Computed values

[r²SCANh] SnSi5 (I-4m2), ε_[110] = +3.6%, uniaxial: calculated minimum vertical band gap = 0.772 eV
[SCAN] Hf4AuC2As (P-6m2): density of states within about 0.2 eV of the Fermi energy = 0.400 states/eV per atom
[GGA-PBEsol] NbV2N (C2/m): electrical resistivity at 300 K = 24.9 μΩ-cm
[HSE] SrAu2AgAl2 (P-3m1): calculated bandgap energy = 0.00 eV
[LC-ωPBE+SOC] La2YScO8 (Cm): ΔH_mix relative to LaYO4 (Cm) and LaScO4 (Cm) = 2.479 meV/atom
[GGA-PBEsol] K2ThSnS4 (P2/m): average high-frequency dielectric constant = 6.090, static refractive index n(0) averaged over directions = 2.468
[PET-OMAD-S (machine-learned potential)] Mg2Zn4SeTe5 (P3m1): K0 = 44 GPa
[GGA-PBEsol] ordered Cd0.2Zn0.8Se0.6Te0.4 (Imm2): polycrystalline transverse sound velocity = 2.030 km/s, Debye temperature derived from elastic moduli = 229.5 K
[MS2] Cu3Pt (Pm-3m) (remark: doubtful): average Fermi velocity = 4.683 10⁵ m/s
[DFT-LDA] La2BiSb (P4/mmm): E_f = -1.21 eV atom⁻¹
[GGA-PBEsol] AgInSe2 (silver indium selenide) (P3m1): K0 = 51 GPa; vs observed: AgInSe2 (chalcopyrite, I-42d): bulk modulus = 42 GPa
[evGW0@PBEsol] ordered Sn0.25Ge0.75S (Pm): calculated bandgap energy = 1.42 eV; vs observed: Sn0.25Ge0.75S (Pnma): band gap = 1.4 eV (nanostructure, diffuse reflectance)